Computed values

1. Al5Co2 in P63/mmc, ε_biax = -3% in the (0001) plane: r²SCAN mean atomic volume 12.9 Å^3/atom; vs measured: unstrained Al5Co2 (P63/mmc): volume = 13.67 Å³/atom (diffraction)
2. TiZrSr2O6 in I4/m, ε_biax = -1.5% in the (110) plane: rigid-ion Morse (force field) strain energy per atom 6.078 meV per atom, mean biaxial stress (tension positive) -5.106 GPa
3. Mo in Im-3m: r²SCAN bulk modulus K 273 GPa; vs measured: bulk modulus = 261.2 GPa (bcc, polycrystal, 298 K)
4. PbSiCSn in P3m1, with the lattice vectors of GeSiCSn: WC computed band-gap energy 0.00 eV
5. bcc In: r²SCAN near-Fermi-level density of states (DOS, window half-width ≈ 0.2 eV) 0.437 states/eV per atom, mean Fermi speed 15.84 10⁵ m/s, elastic modulus C11 40.52 GPa, elastic modulus C12 45.41 GPa, elastic modulus C44 6.67 GPa
6. HfAl2PbO6 in Imm2: PW91 computed band-gap energy 3.04 eV
7. Al2GaIn2Sb5 in Cm: r²SCAN lattice constant a 14.81 Å, b-axis lattice constant 4.467 Å, lattice constant c 10.95 Å, density 5.065 g cm⁻³, mean nearest-neighbour distance 2.701 Å, conventional unit-cell parameter β 119.5 deg
8. Sn2GaInO6 in R3: PBE computed minimum direct band gap 1.494 eV
9. PbHgPt in Imma: PET-OMat-S (machine-learned potential) arithmetic mean of the Voigt and Reuss shear moduli 19.95 GPa, VRH Young's modulus 54.57 GPa, Voigt-Reuss-Hill Poisson ratio ν_VRH 0.367, longitudinal wave velocity of the polycrystalline aggregate 2.553 km/s, speed of sound (shear waves, polycrystal) 1.169 km/s, elastic-constant Debye temperature TD 138.2 K
10. Al4In2N5P in P3m1: PET-MAD-S 1.6 (machine-learned potential) min. optical phonon freq. at Γ (imag. as negative) 47.98 1/cm
11. In3PAsSb in P3m1: PET-OMat-S (machine-learned potential) min. optical phonon freq. at Γ (imag. as negative) 31.51 1/cm
12. MoS2, 2D sheet, uniaxial Δa/a0 = +0.75%, with a the shortest lattice vector: non-SCC DFTB+LJ (tight binding) strain energy per atom 0.749 meV per atom, uniaxial membrane stress (negative in compression) 1.022 N/m
13. In3Ga2PSb4 in R3m: PBE density 5.231 g cm⁻³, mean nearest-neighbour distance 2.672 Å, lattice constant a 4.477 Å, lattice constant c 54.96 Å, P-site bond length averaged over the 4 nearest neighbours 2.617 Å
14. Ni5CoFe6 in P4/mmm: MACE-MPA-0 (machine-learned potential) mean atomic volume 11.4 Å^3/atom
15. SnPb2GeS4, 2D sheet: LDA computed minimum direct band gap 1.053 eV
16. In3AsSb2 in Imm2, at 1 GPa: PBEsol lattice constant a 4.484 Å, b-axis lattice constant 13.45 Å, lattice constant c 6.320 Å, density 5.777 g cm⁻³, mean nearest-neighbour distance 2.685 Å, shortest As–X distance (X in the first shell) 2.623 Å
17. AgCuIn in P3m1: PBE (remark: doubtful) mean Fermi speed 10.69 10⁵ m/s
18. ZrHfCl8 in P2, ε_biax = -0.75% in the (001) plane: r²SCAN+D3(BJ) lattice constant a 6.148 Å, b-axis lattice constant 7.279 Å, lattice constant c 6.310 Å, density 3.437 g cm⁻³, mean nearest-neighbour distance 2.379 Å, shortest Hf–X distance (X in the first shell) 2.301 Å
19. MoSnZr2Se8 in P2/m: rVV10 Se-site bond length averaged over the 3 nearest neighbours 2.712 Å
20. V2WMoS8 in P-6m2: r²SCAN+rVV10 (remark: doubtful: it includes the strain energy of another functional's geometry) ΔEf -1.06 eV per atom
21. LuGd2Ru4Ge4 in Immm: PBE+U mean atomic volume 18.3 Å^3/atom
22. CrAg2NaF6 in P21/c: r²SCAN magnetic moment 0.30 μB per atom
23. Ni3Pt2Co3 in P-4m2, ε_biax = -1% in the (001) plane: PBEsol lattice constant a 3.575 Å, lattice constant c 7.248 Å, density 13.32 g cm⁻³, mean nearest-neighbour distance 2.528 Å, shortest Co–X distance (X in the first shell) 2.528 Å, maximum first-shell Co–neighbour separation r_max 2.553 Å
24. Ga2PtRu in P4/mmm: PET-OMat-S (machine-learned potential) arithmetic mean of the Voigt and Reuss shear moduli 60.07 GPa, VRH Young's modulus 162.4 GPa, elastic modulus C11 256.1 GPa, elastic modulus C12 161.0 GPa, elastic modulus C13 126.4 GPa, elastic modulus C33 301.4 GPa